## MgSSe2Zn2 (space group #156)
DFT (r2SCAN) results
bulk modulus: 63 GPa

## BeN2W (space group #160)
G0W0@r²SCAN (with r²SCAN's spin-orbit coupling added) results
computed least direct gap by G0W0 with spin-orbit coupling: 1.82 eV
computed excess of the least direct gap over the band gap by G0W0 with spin-orbit coupling: 0.21 eV

## (213) GaLiPd2 surface (space group #139)
DFT (r2SCAN) results
work function: 3.9 eV

## CoNiZr4 (space group #97)
DFT (r2SCAN) results
volume: 18 Å³/atom

## C6MoRe2W3 (space group #174)
DFT (r2SCAN) results
formation energy: -0.1 eV/atom

## SrLaNb2O3N3 (space group Pm)
hybrid DFT (HSE06) results
computed band gap: 2.6 eV

## delafossite CuO2Rh (space group #166)
hybrid DFT (HSE06) results
computed band gap: 2.2 eV
observed: band gap 1.9 eV (3-layer polytype, powder, absorption edge in diffuse reflectance)

## LaSn3 (space group Cmcm)
DFT (r2SCAN) results
volume: 30 Å³/atom
observed: LaSn3 (Pm-3m): volume 27.34 Å³/atom (diffraction)

## Tl2S (space group P-3m1)
HSE06+D3 results
volume: 29 Å³/atom
observed: volume 28.71 Å³/atom (diffraction)

## Lu2MoO6 (space group #150)
DFT (r2SCAN) results
density: 7.84 g/cm³
energy above competing phases: 41 meV/atom
cohesive energy: 6.60 eV/atom

## (010) CuNaSi surface (space group #62)
DFT (r2SCAN) results
work function: 3.4 eV

## anti-bixbyite Ca3N2
hybrid DFT (HSE06) results
computed least direct gap: 2.09 eV
observed: band gap 1.55 eV (α, anti-bixbyite)